DFT results

| compound | symmetry | system | theory | remark | volume [Å³ per atom] | experiment |
|---|---|---|---|---|---|---|
| barium peroxide | Cmcm, orthorhombic | - | PBEsol | - | 20 | BaO2 (I4/mmm): volume 16.52 Å³/atom (diffraction) |
| Nb₄InC₂Se | P-6m2, hexagonal | - | PBEsol | - | 15 | - |
| In₂AlNP₂ | I-4m2, tetragonal | - | HISS | - | 20 | - |
| Zn₄S₂SeTe | Amm2, orthorhombic | - | HSE06 | - | 23 | - |
| RaSnCl5F | Cm | - | r2SCAN | - | 27 | - |
| CoN | F-43m | at 12 GPa | PBEsol | - | 9 | - |
| copper metasilicate | Pmma, orthorhombic | under uniaxial strain of -1.5% in the [010] direction | HSE06+D3(BJ) | not the ground state | 11 | unstrained CuSiO3 (R-3): volume 15.50 Å³/atom (diffraction) |
| Mg2ZnO3 | P4/nmm | +1.5% uniaxial strain along [100] | PET-OMat-S (machine-learned potential) | - | 10 | - |
| Li₇TaO₆ | R3, rhombohedral | under biaxial strain of -1.2% in the (0001) plane | LDA | - | 9 | - |
| 2H-silver aluminate | - | - | PBEsol+D3(BJ) | - | 11 | volume 11.09 Å³/atom (diffraction) |
| SrCuGe | P6₃/mmc, hexagonal | under biaxial strain of +1.6% in the (11-20) plane | PET-MAD-S 1.6 (machine-learned potential) | - | 24 | - |
| VRh | P4/mmm | - | HSE06 | - | 13 | volume 13.58 Å³/atom (diffraction) |
| AgZnNO₄ | I-4, tetragonal | - | HSE06 | - | 13 | - |
| Mg₂Cd₃S₂Te₃ | Imm2, orthorhombic | - | HSE06 | - | 30 | - |
| Cs3HF2 | P-3m1 | - | LDA | - | 26 | - |
| Co₂MoSi₃ | P-4m2, tetragonal | - | PBEsol | - | 13 | - |
| HgBe₄S₅ | I-4m2, tetragonal | under uniaxial strain of -2% in the [110] direction | r2SCAN | - | 16 | - |
| barium zincate | Cmcm, orthorhombic | - | r²SCAN+D3(BJ) | - | 15 | BaZnO2 (P3121): volume 17.00 Å³/atom (diffraction) |
| TiFe₂Pb | Fm-3m, cubic | - | r2SCAN | - | 14 | - |
| silicon carbide | Pnnm, orthorhombic | - | PET-OMat-S (machine-learned potential) | - | 11 | SiC (24-layer polytype, R3m): volume 10.37 Å³/atom (diffraction) |
| vanadium nitride | I4₁md, tetragonal | - | PBEsol | - | 8 | VN (Fm-3m): volume 8.79 Å³/atom (diffraction) |
| Cd₃Zn₄Se₇ | R3m, rhombohedral | under biaxial strain of -1% in the (0001) plane | MACE-MPA-0+D3(BJ) (machine-learned potential) | - | 25 | - |
| CdN₆ | C2, monoclinic | - | r2SCAN | doubtful: two programs disagree under PBEsol | 14 | - |
| Y₆PO₁₂ | R-3, rhombohedral | - | SevenNet-l3i5 (machine-learned potential) | - | 13 | - |